Computed values

formula & space group & system & theory & remark & result & observed \\
\hline
wurtzite GaP & P63mc & +0.8% uniaxial strain along [11-20] & LDA & - & theoretical smallest direct gap 1.190 eV & GaP (wurtzite, P63mc): band gap 2.13 eV (nanostructure, 4 K) \\
ordered MgS$_{0.25}$Te$_{0.75}$ & R3m & - & PET-OMat-S (machine-learned potential) & - & bulk modulus 37 GPa & - \\
BaCu$_{2}$AsP & I4mm & on the lattice of BaRh2AsP & HSE06 & - & theoretical band gap 0.00 eV & - \\
cubic zirconium monoxide & - & - & HSE06 & without LO-TO splitting & top optical phonon 412 cm-1 & - \\
NbO-type molybdenum mononitride & - & - & GGA-PBEsol & - & electron-phonon coupling constant λ 0.609; electrons' mean free path at 300 K 7.138 nm & - \\
LaZn$_{2}$GaAl & Imm2 & - & HSE06 & doubtful: it includes the strain energy of another functional's geometry & energy of formation -0.54 eV/atom & - \\
MnCo$_{2}$Ge & Fm$\bar{3}$m & -0.8% uniaxial strain along [111] & HSE06 & without LO-TO splitting & top optical phonon 286 cm-1 & - \\
SrMn$_{2}$C$_{2}$ & I4/mmm & - & HSE06 & - & energy of formation 0.34 eV/atom & - \\